DFT results

r2SCAN gives Lu4PdGa12 [Im-3m] a ρ_calc of 9.02 g/cm³, a formation energy ΔEcp relative to the most competing phases of -17 meV atom⁻¹, a cohesive energy per atom of 3.84 eV/atom and a density of states at the Fermi level of 0.16 per eV per atom.

r2SCAN gives trigonal Ga₃Ni₂ [P-3m1, no. 164] a shear modulus of 77 GPa and an elastic modulus of 196 GPa.

HSE06 predicts that tetragonal Ag₂BeGeTe₄ [I-4, no. 82] has a computed energy gap of 1.01 eV.

r²SCAN+rVV10 predicts that trigonal LiSe₂Y [P3m1, no. 156] has a ρ_calc of 4.22 g/cm³ and a cohesive energy per atom of 4.77 eV/atom.

PET-OMAD, anharmonic (SCPH) (on a structure that the potential relaxed and DFT didn't) gives rhombohedral Ag₂BiCl₆Na [R-3, no. 148] (temperature: 300) a MLIP-based SCPH lowest static phonon frequency of the superlattice at 300 K of 13 cm-1, a static ω of the softest cell-doubling phonon (T = 300 K, SCPH, ML potential) of 13 cm-1, an anharmonicity metric σA (MLFF-based SCPH, T = 300 K) of 0.48, a vibrational free energy at 300 K from SCPH with a machine-learned potential of -60.7 meV atom⁻¹ and a dynamical stabilization temperature (SCPH, machine-learned potential) of 0.0 K.

r²SCAN+rVV10 predicts that tetragonal LaN₂PaSe [P4mm, no. 99] has a volume of 21.8 Å³ per atom.

r2SCAN gives RhIrP [F-43m] an intrinsic resistivity at 300 K of 3.7 μΩ cm.

r²SCAN+rVV10 gives cubic ordered Rb₀.₅K₀.₅Br [Fm-3m, no. 225] a volume of 32.2 Å³ per atom.

PBEsol with the coupling to phonons predicts that tetragonal H₁₁Mg₄Rh₂ [P4mm, no. 99] has a linear specific heat coefficient of 8.23 mJ/(mol K²).

r2SCAN predicts that tetragonal P₂RbRh₂ [I4/mmm, no. 139] has a flat-surface solar absorptance of 62 %, a localised surface plasmon Q factor (−ε1/ε2) for 633 nm light of 0.00 and a power reflection coefficient at 633 nm of 31 %.

r2SCAN gives monoclinic Cu₃Te₁₂Zr₅ [P2/m, no. 10] a ρ_calc of 6.02 g/cm³, a formation energy ΔEcp relative to the most competing phases of 18 meV atom⁻¹, a cohesive energy per atom of 4.19 eV/atom and a density of states at the Fermi level of 0.18 per eV per atom.

r²SCAN, of the electrons alone, at long wavelengths gives CsBe4(BO3)3 [Pnma] an optical refractive index of 1.613 and a linear birefringence of 0.043.

r²SCAN, for the best-conducting or the mean polarisation predicts that tetragonal CaCu₄Zn₂ [I4/mmm, no. 139] has a ħω_p of the lowest plasmon (most conductive polarisation or polarisation average) of 12.52 eV.

a learned potential, Reuss's bound at 300 K, on a structure that the potential relaxed and DFT didn't predicts that cubic BaGe₁₂Pt₄ [Im-3, no. 204] has a KR (300 K, MLIP) of 110.4 GPa.

r²SCAN+rVV10 gives rhombohedral InSeSn [R-3m, no. 166] a net magnetization of 0.00 μB/atom.

r2SCAN predicts that XeCl2 [Ibam] has a heat of formation of -0.08 eV/atom.

HSE06 predicts that hexagonal beryllium polonide [P6₃mc, no. 186] has a computed energy gap of 2.40 eV.

r²SCAN, averaged at 300 K predicts that cubic K₂O₃Pb₂ [I2₁3, no. 199] has a direction-averaged hole mass of 0.34 m₀.

r2SCAN predicts that hexagonal FeGeTi [P-62m, no. 189] has a ρ_calc of 6.93 g/cm³, a cohesive energy per atom of 4.91 eV/atom and a density of states at the Fermi level of 0.51 per eV per atom.

r²SCAN+rVV10 gives monoclinic rubidium cyanate [Cm, no. 8] a ρ_calc of 2.97 g/cm³ and a cohesive energy per atom of 5.14 eV/atom.

Boltzmann equation in PET-MAD, on a structure that the potential relaxed and DFT didn't predicts that orthorhombic Br₂Hg₂Te₂Zn [I2₁2₁2₁, no. 24] (temperature: 300) has an off-diagonal fraction κOD/κL at 300 K (phonon Boltzmann transport, MLFF) of 25 %, a Γ_4ph/Γ_total of heat-carrying modes (300 K, BTE, ML potential) of 24 % and a cutoff MFP giving half of the total lattice thermal conductivity at 300 K by the BTE with a machine-learned force field of 12.6 nm.

PBEsol predicts that ThAuSi [P-6m2] has a line resistivity at 8 nm linewidth and 300 K (square cross-section) of 91.2 μΩ cm.

optB86b-vdW predicts that orthorhombic lanthanum oxyhydroxide [Pmn2₁, no. 31] has a heat of formation of -2.68 eV/atom.

r²SCAN+rVV10 predicts that monoclinic BeO₆V₂ [C2, no. 5] has a ρ_calc of 2.87 g/cm³, a formation energy ΔEcp relative to the most competing phases of 13 meV atom⁻¹ and a cohesive energy per atom of 6.03 eV/atom.

r2SCAN gives RuPtBe2 [Fm-3m] a flat-surface solar absorptance of 28 %, a localised surface plasmon Q factor (−ε1/ε2) for 633 nm light of 0.90, a power reflection coefficient at 633 nm of 64 %, a daylight transmittance at a film thickness of 10 nm of 45 %, a reflectivity difference ΔR between polarisations at λ = 633 nm of 0 points and a second-largest principal plasma energy ħω_p as a fraction of the largest of 1.

In the lab, V2O5 (layered V2O5 (PDF 41-1426), Pmmn) shows a highest zone-centre phonon of 996 cm⁻¹ (powder, operando Raman spectroscopy). r²SCAN+rVV10 gives zeta-vanadium pentoxide (remark: without LO-TO splitting) a top zone-centre optical mode of 1129 cm-1.

r2SCAN predicts that hexagonal B₂Ru₃Tm [P6/mmm, no. 191] has a heat of formation of -0.53 eV/atom.

When WOBr3 (phase not stated) is measured, the formation enthalpy is -527 kJ/mol (single crystal). r2SCAN predicts that orthorhombic tungsten oxytribromide [Immm, no. 71] has a heat of formation of -1.09 eV/atom.

r²SCAN+rVV10 predicts that triclinic O₂Sc₃Se₁₀Ta₃ [P-1, no. 2] has a heat of formation of -1.57 eV/atom.

r²SCAN+rVV10 predicts that monoclinic K₂O₃Zn₂ [P2₁/c, no. 14] has a volume of 14.6 Å³ per atom.

In the lab, HgIn (R-3m) shows a band gap of 0 eV (a metal, no gap). r2SCAN predicts that tetragonal HgIn [P4/mmm, no. 123] has a computed energy gap of 0.00 eV.

PBEsol gives Nb2GaSb3 [P-4m2] a ρ_calc of 8.62 g/cm³ and a density of states at the Fermi level of 0.28 per eV per atom.